Computed values

[PET-OMAD-S (machine-learned potential)] NiHfGe [F-43m]: volume = 16 Å³ per atom
[DFT (PBEsol)] Zn2CaP2 [P-3m1]: volume = 19 Å³ per atom [measured: volume = 19.31 Å³/atom (diffraction)]
[DFT (PBEsol)] MoWSi [R3m]: volume = 15 Å³ per atom
[DFT (PBEsol)] MgZn2O3 [I4/mmm]: volume = 10 Å³ per atom
[r2SCAN meta-GGA] fcc Cu, under an applied pressure of 12 GPa: volume = 11 Å³ per atom [measured: Cu (Fm-3m) at ambient pressure: volume = 11.60 Å³/atom (diffraction)]
[r2SCAN meta-GGA] hexagonal HfB2, uniaxial [0001] strain of -2.4%: volume = 10 Å³ per atom [measured: unstrained HfB2 (P6/mmm): volume = 9.90 Å³/atom (diffraction)]
[PET-OMat-S (machine-learned potential)] delafossite CuAlO2 [R-3m], -2% biaxial strain in the (0001) plane: volume = 10 Å³ per atom [measured: unstrained CuAlO2 (R-3m): volume = 10.04 Å³/atom (diffraction)]
[PET-OMAD-S (machine-learned potential)] fcc Hf: volume = 22 Å³ per atom [measured: Hf (P63/mmc): volume = 22.38 Å³/atom (diffraction)]
[r2SCAN meta-GGA] Nb2CN [P3m1]: volume = 14 Å³ per atom
[r2SCAN meta-GGA] Mo2AsB [P-6m2]: volume = 14 Å³ per atom
[EAM (force field)] AlCu [P2/m] (remark: doubtful: it relaxed to a cell whose proportions differ from the given one's by over 8%): volume = 15 Å³ per atom [measured: AlCu (C2/m): volume = 14.03 Å³/atom (diffraction)]
[PET-OMAD-S (machine-learned potential)] Ga4SbAs3 [P-43m]: volume = 24 Å³ per atom
[DFT (PBEsol)] InBN2 [P-4m2]: volume = 10 Å³ per atom
[DFT (PBEsol)] Rh3Hf [Pm-3m]: volume = 15 Å³ per atom [measured: volume = 14.96 Å³/atom (diffraction)]
[PET-MAD-S 1.6 (machine-learned potential)] PdTe2 [P-3m1], +1.2% biaxial strain in the (0001) plane: volume = 26 Å³ per atom [measured: unstrained PdTe2 (P-3m1): volume = 23.90 Å³/atom (113 K, diffraction)]
[r2SCAN meta-GGA] zinc-blende ZnS [F-43m]: volume = 20 Å³ per atom [measured: volume = 19.84 Å³/atom (diffraction)]
[PET-OMAD-S (machine-learned potential)] antiperovskite Sc3BIn [Pm-3m]: volume = 20 Å³ per atom [measured: volume = 18.96 Å³/atom (diffraction)]
[DFT-LDA] B2 ZrRu [Pm-3m]: volume = 17 Å³ per atom [measured: volume = 17.16 Å³/atom (diffraction)]
[DFT (PBEsol)] rock-salt RbH [Fm-3m]: volume = 26 Å³ per atom [measured: volume = 27.50 Å³/atom (diffraction)]
[DFT (PBEsol)] α-Li2O: volume = 8 Å³ per atom [measured: volume = 8.26 Å³/atom (diffraction)]
[MACE-MPA-0 (machine-learned potential)] hcp Zn: volume = 15 Å³ per atom [measured: volume = 15.21 Å³/atom (diffraction)]
[DFT (PBEsol)] α-GeTe [R3m]: volume = 26 Å³ per atom [measured: GeTe (Fm-3m): volume = 27.16 Å³/atom (diffraction)]
[DFT (PBE)] trigonal Mg3Sb2: volume = 27 Å³ per atom [measured: volume = 26.18 Å³/atom (diffraction)]
[r2SCAN meta-GGA] CuAl5 [P2/m]: volume = 15 Å³ per atom